First-principles data

ilmenite sodium niobate by HSE06+D3(BJ) → computed band gap 5.6 eV [measured: NaNbO3 (Pbcm): band gap = 3.26 eV]
(10-10)-oriented MgZn2-type BaMg₂ surface, 5.6 Å thick layer by DFT-LDA → computed band gap 0.0 eV
(11-20)-oriented HgZnSeTe surface in R3m, 8.8 Å thick layer by HSE06 hybrid DFT → computed band gap 1.8 eV
ilmenite lithium niobate by GGA-PBEsol → computed band gap 3.9 eV [measured: LiNbO3 (R3c): optical gap = 3.8 eV (single crystal, approximate, absorption edge at 330 nm)]
GeSi₂N₄ in Pm by HSE06@PBE → computed band gap 5.2 eV
NiAgIn3 in P3m1, (11-20) surface, 7.0 Å film by GGA-PBEsol → computed band gap 0.0 eV
orthorhombic tin selenide in Pnma, sheet, layer count 2 by HSE06@PBE → computed band gap 1.2 eV [measured: SnSe (alpha phase, Pnma): band gap = 1.4 eV (few layers, film, 6 layers, 4.2 K, scanning tunneling spectroscopy)]
w-aluminum nitride by PW91 → computed band gap 4.0 eV [measured: band gap = 6.2 eV (adamantine, 300 K)]